fluorite silica was studied in GW (G0W0 from PBE), where its calculated band gap equals 3.34 eV. When SiO2 (quartz, P3121) is measured, the band gap is 9.0 eV (approximate).

Within DFT-PBEsol, GeSi2O6 (space group C222, #21) (+1% uniaxial strain along [001]) is found to have a volume of 14.7 Å³ per atom.

Co2NiSi6 (space group P-3m1, #164) was studied in SevenNet-0 (machine-learned potential), where its volume equals 13.0 Å³ per atom.

t-hafnia (+1.5% uniaxial strain along [001]) was studied in PET-OMAD-S (machine-learned potential), where its volume equals 11.0 Å³ per atom. Measurements on unstrained HfO2 (P21/c) find a volume of 11.53 Å³/atom (diffraction).

Within GW (G0W0 from PBE), MgZnO2 (space group R-3m) (-1.5% biaxial strain in the (0001) plane) is found to have a calculated smallest direct gap of 5.433 eV. As measured, MgZnO2 (alloy, P63mc) has a band gap of 4.5 eV (film).

Within PBE+D3(BJ), Mo4SeS7 (space group Cm, #8) (+0.75% biaxial strain in the (001) plane) is found to have a volume of 17.8 Å³ per atom.

Within WC, rubidium cadmium bromide (space group Pm-3m, #221) (remark: doubtful: it includes the strain energy of another functional's geometry) is found to have a formation energy of -1.31 eV per atom. In the lab, RbCdBr3 (Pnma) shows a formation enthalpy of -727 kJ/mol (by solution calorimetry).

Within r²SCAN+rVV10, Ga2AlSb3 (space group P3m1, #156) is found to have a volume of 28.8 Å³ per atom.

W2MoN3 (space group Imm2, #44) (+1.2% biaxial strain in the (001) plane) was studied in DFT-r2SCAN, where its calculated band gap equals 0.00 eV.

Within DFT-PBEsol, TaCo (space group P-6m2, #187) is found to have a density of states within about 0.2 eV of the Fermi level of 1.409 states/eV per atom, a mean Fermi velocity of 2.784 10⁵ m/s, a spin polarisation near the Fermi level of -16.61 % and a largest spin moment on one atom of 0.703 μB.

SnSiO4 (space group P-3m1) was studied in DFT-PBE, where its electron effective mass equals 0.44 electron masses.

Cu2Cd3Sn3O8 (space group C2, #5) was studied in PBE+D3, where its electron effective mass equals 0.52 electron masses.

Within GFN1-xTB (tight binding), RuNi3Si4 (space group Pm, #6) (remark: doubtful: it relaxed to a cell whose proportions differ from the given one's by over 8%) is found to have a volume of 14.1 Å³ per atom.

TlGeN2 (space group P6_3/mmc, #194) (at 6 GPa) was studied in DFT-PBEsol, where its change in volume equals -8.182 %.

Within PW91, Na3LiI4 (space group P-43m, #215) (remark: without LO-TO splitting) is found to have a highest zone-center phonon of 255 cm⁻¹.

Within PBE+U, Lu2GdFe7Si2 (space group P6_3/mmc, #194) is found to have a formation energy of -0.37 eV per atom.

beta-InGaO3 (-0.5% uniaxial strain along [010]) was studied in DFT-PBEsol, where its volume equals 12.4 Å³ per atom. Experimentally, unstrained InGaO3 (P63/mmc) has a volume of 11.42 Å³/atom (diffraction).

Within MACE-MPA-0 (machine-learned potential), Ca2Cd6SiGe (space group P4mm, #99) (-1.6% uniaxial strain along [001]) is found to have an energy relative to the unstrained cell of 0.905 meV/atom and a uniaxial stress, positive in tension of -0.728 GPa.

Within AM05, Lu2CoRu5B4 (space group Cmmm, #65) is found to have a volume of 12.3 Å³ per atom.

Within TPSS, SiSn (space group R-3m, #166) is found to have a volume of 27.6 Å³ per atom.

Within DFT-r2SCAN, WMoS4 (space group P-6m2, #187) is found to have a calculated band gap of 0.92 eV. Experimentally, WMoS4 (alloy, P63/mmc) has a band gap of 1.4 eV (photoluminescence at ambient conditions).

InBNP (space group P3m1, #156) was studied in DFT-PBEsol, where its volume equals 13.7 Å³ per atom.

TiSn2S5Se (space group P3m1) (+1.5% uniaxial strain along [0001]) was studied in rev-vdW-DF2, where its energy relative to the unstrained cell equals 0.264 meV/atom and its uniaxial stress, positive in tension equals 0.387 GPa.

Within HSEsol, titanium dioxide (space group Pnma, #62) is found to have a calculated smallest direct gap of 4.699 eV. Measurements on TiO2 (anatase, I41/amd) find a smallest direct gap of 3.98 eV (experiment quoted from earlier work).